We ran PBE on Ag2 Ni1 O2 (C2/m) and found that its heat of formation is -0.42 eV/atom.
When ordered LiI₀.₅Br₀.₅ (P3m1) is calculated with HSE06, the total magnetic moment per atom is 0.00 Bohr magnetons per atom.
We ran the learned potential PET-MAD, at its own relaxed structure and not DFT's on C1 Ru2 Si2 Sr1 (P4/mmm) and found that its volume after relaxation with a machine-learning potential only is 15.33 Å³ per atom, its formation energy (MLIP relaxation, no DFT) is -0.323 eV/atom and its E_hull (ML potential only, no DFT relaxation) is 295 meV atom⁻¹.
We ran PBE against the same mixture on Ni3 Se1 Si1 (P2₁/m) (compare: mixture) and found that its PBE energy relative to the mixture of competing phases is 45 meV atom⁻¹.
We ran r2SCAN with independent particles and HSE06's gap, where absorption reaches 1 per μm on Ba2 Lu1 Nb1 O6 (C2/m) (gap: HSE06, wavelength: 589, thickness: 500) and found that its photon energy at α = 1 × 10⁴ cm⁻¹ is 4.54 eV.
When MgZn3Se4 (P-43m) is calculated with an optimally tuned hybrid (PBE-based, with a spin-orbit correction), the calculated direct–fundamental bandgap difference (optimally tuned hybrid functional) is 0.00 eV.
When Ba1 Bi2 Cs2 Sr1 (P4/nmm) is calculated with r2SCAN+rVV10, the volume is 51.3 Å³ per atom.
When Co1 Fe3 O6 (R3) is calculated with r2SCAN+U, the crystal density is 5.48 g/cc and the energy above the lowest-energy combination of other phases is 42 meV atom⁻¹.
We ran r2SCAN+rVV10 on Cs2 I6 Po1 (Fm3̄m) and found that its volume is 45.5 Å³ per atom. As measured, Cs2 I6 Po1 (Fm-3m) has a volume of 45.52 Å³/atom (diffraction).
When Ni2 Si2 V1 (Immm) is calculated with r2SCAN, the calculated band-gap energy is 0.00 eV.
We ran PBE on Ir7 V2 (Cmmm) and found that its total magnetic moment per atom is 0.00 Bohr magnetons per atom.
When Mn1 S2 Zn1 (Pna2₁) is calculated with r2SCAN, the volume is 20.5 Å³ per atom.
We ran HSE06 on Ag3 Cr2 F12 (P3̄) and found that its bandgap calculated with the HSE06 hybrid functional is 1.94 eV.
When Ba3 Fe2 Mn1 O9 (P6₃mc) is calculated with r2SCAN, the site magnetic moment (max.) is 3.72 μB, the μ_0M is 0.31 T and the energy by which FM order is favored over the best competing order is -27 meV per magnetic atom.
We ran r2SCAN on K2NiF4-type Ba₂ZrS₄ and found that its crystal density is 4.18 g/cc and its cohesive energy is 5.31 eV/atom.
We ran r2SCAN on Ba2 Cr1 O6 Os1 (Fm3̄m) and found that its heat of formation is -2.39 eV/atom.
When Cs1 I3 Sn1 (C2/m) is calculated with HSE06, the calculated band-gap energy is 2.96 eV.
We ran vdW-DF3-opt2 on B2 S1 Se2 (Cmcm) and found that its total magnetic moment per atom is 0.00 Bohr magnetons per atom.
We ran PBE on Ca1 Cs2 F4 (I4/mmm) and found that its crystal density is 4.04 g/cc, its energy above the lowest-energy combination of other phases is -6 meV atom⁻¹ and its cohesive energy is 4.37 eV/atom.
We ran the filling of voids (a learned potential's choice of filling) on CuNiMn3O8 (R3m) (element: Li) and found that its lithium atoms accommodated per host formula unit is 1.
When B1 F2 O1 Tl1 (Pnma) is calculated with PBE, the heat of formation is -2.31 eV/atom.
We ran r2SCAN+rVV10 on Cd1 Na2 (Ibam) and found that its volume is 30.1 Å³ per atom.
When B1 C2 Mn6 Si1 (C2/m) is calculated with r2SCAN, the crystal density is 6.37 g/cc, the energy above the lowest-energy combination of other phases is 37 meV atom⁻¹, the cohesive energy is 4.74 eV/atom and the density of states at the Fermi level is 0.32 per eV per atom.
We ran r2SCAN on Bi2 Pt1 Ti4 (I4/mcm) and found that its volume is 20.6 Å³ per atom.